Computed values

At the r2SCAN meta-GGA level, ScZr2N (P6_3/mmc) shows a net magnetization of 0.00 μ_B/atom. At the r²SCAN+rVV10 level, the InSnSb(0001) surface (P3m1) shows a surface energy σ of 0.60 J m-2. According to HSEsol, Rb2NaCeF6 (Fm-3m) has a calculated smallest direct gap of 3.40 eV, a ρ of 4.06 g/cm3 and an energy relative to competing phases of 47 meV/atom. At the r²SCANh level, Ag16BiAl15Se8S24 (P1) shows a calculated band-gap energy (incl. SOC) of 2.27 eV, a ρ of 4.34 g/cm3 and an energy relative to competing phases of 25 meV/atom. According to RPBE, the Zr5CuSb3(10-10) surface (P6_3/mcm) (slab: large) has an adsorption energy of atomic oxygen at the GGA-RPBE level of -2.53 eV. According to band alignment (HSE06, as a correction to r²SCAN+rVV10), the YZnAsO(102) surface (P4/nmm) has a lowest carrier injection barrier from CdTe calculated with the HSE06 hybrid functional of -1.37 eV, a VBO for holes coming from CdTe (HSE06, most stable face) of -1.37 eV and an electron injection barrier from CdTe at the most stable face (HSE06) of 1.61 eV. According to r²SCANh, Ag8Ga8TeSe7S8 (P1) has a calculated band gap E_g of 1.79 eV. According to HSE06+D3, ordered In0.75Ga0.25Sb (P-43m) has a net magnetization of 0.00 μ_B/atom. According to G0W0 from r²SCAN, ordered Ga0.75Al0.25P (P-43m) (start: r²SCAN) has a minimum direct G0W0 band gap (r2SCAN starting point) of 2.50 eV and a r2SCAN-based G0W0 direct–fundamental gap difference of 0.04 eV. According to r2SCAN meta-GGA, PrTi6As7O24 (P1) has a volume of 12.8 A^3/atom. Measurements on SbAsO3 (P21/c) find a volume of 16.33 Å³/atom (diffraction). At the HSE06+D3 level, stibioclaudetite (SbAsO3) (P21/c) shows a volume of 15.5 A^3/atom. At the HSE06 hybrid DFT level, LaMn3Rh4O12 (R-3) shows a calculated smallest direct gap of 2.52 eV and a ρ of 7.19 g/cm3.